{"formula": "Ga12P6As3BiSb2", "sg": "P1", "xc": "PBEsol", "mass density [g/cm^3]": 5.130, "average nearest-neighbor distance [angstrom]": 2.405, "unit-cell edge length a [angstrom]": 8.048, "b [angstrom]": 8.967, "lattice parameter c [angstrom]": 8.982, "average Ga-site bond length (4 nearest neighbors) [angstrom]": 2.464}
{"formula": "Ni2GeBi", "sg": "Amm2", "xc": "PBE", "largest single-site spin moment (m_max) [μ_B]": 0.000}
{"formula": "IrPt4Al7", "sg": "P2/m", "case": "at 16 GPa", "xc": "r2SCAN", "density of electronic states g(E) within roughly 0.4 eV on either side of the Fermi level [states/eV per atom]": 0.279}
{"formula": "Cd4Mg2S3Se3", "sg": "P3m1", "xc": "PET-OMat-S (machine-learned potential)", "lowest q = 0 optical phonon frequency ν_opt (minus sign if imaginary) [1/cm]": 24.51}
{"formula": "Cd2As3I", "sg": "C2/c", "case": "(001) in-plane biaxial strain of +3%", "xc": "PBEsol", "atomic volume [Å³ per atom]": 27.2, "measured": "unstrained Cd2As3I (C2/c): volume 26.35 Å³/atom (diffraction)"}
{"formula": "Cd2B2O5", "sg": "P-1", "xc": "PBE", "maximum first-shell Cd–neighbour separation r_max [angstrom]": 2.550}
{"formula": "GeSi2N4", "sg": "Pm", "xc": "PBE", "unit-cell edge length a [angstrom]": 7.790, "b [angstrom]": 2.987, "lattice parameter c [angstrom]": 7.819, "mass density [g/cm^3]": 3.883, "average nearest-neighbor distance [angstrom]": 1.758, "angle β between the conventional lattice vectors a and c [°]": 119.7}
{"formula": "ordered Sn0.5Si0.5O2", "sg": "Cmmm", "xc": "PBEsol", "lowest q = 0 optical phonon frequency ν_opt (minus sign if imaginary) [1/cm]": 135.0, "average electronic part of the relative permittivity": 4.078, "orientationally averaged refractive index in the long-wavelength limit": 2.019}
{"formula": "R8 Si", "sg": "R-3", "case": "-1% axial strain in the [0001] direction", "xc": "SCC-DFTB (tight binding)", "atomic volume [Å³ per atom]": 18.1, "measured": "unstrained Si (Fd-3m): volume 20.02 Å³/atom (298 K, diffraction)"}
{"formula": "tantalum chromium aluminum carbide TaCrAlC", "sg": "P63mc", "xc": "MACE-MPA-0 (machine-learned potential)", "remark": "without LO-TO splitting", "highest Γ-point phonon frequency [1/cm]": 551}
{"formula": "calcite-type GaBO3", "case": "ε_biax = +3% in the (10-10) plane, all other strains zero", "xc": "HSE06@PBE", "computed direct band gap [eV]": 5.310}
{"formula": "AgSeVO5", "sg": "Pbcm", "case": "(100) in-plane biaxial strain of +1.5%", "xc": "MACE-MPA-0 (machine-learned potential)", "strain energy Es [meV/atom]": 2.299, "average in-plane stress (σxx + σyy)/2 (tensile > 0) [GPa]": 1.674}
{"formula": "ordered Ta0.5Nb0.5C", "sg": "P-6m2", "xc": "WC", "remark": "doubtful", "density of electronic states g(E) within roughly 0.2 eV on either side of the Fermi level [states/eV per atom]": 0.208}
{"formula": "VSeTe", "case": "nanosheet, biaxially strained in plane by -0.5%", "xc": "PBE", "ionisation energy [eV]": 5.20}
{"formula": "PbTiO2S", "sg": "Amm2", "case": "at 12 GPa", "xc": "PBE", "maximum first-shell Ti–neighbour separation r_max [angstrom]": 1.806, "volumetric strain [%]": -11.16}
{"formula": "cubic Laves phase SrPd2", "sg": "Fd-3m", "xc": "revPBE", "density of electronic states g(E) within roughly 0.2 eV on either side of the Fermi level [states/eV per atom]": 0.448}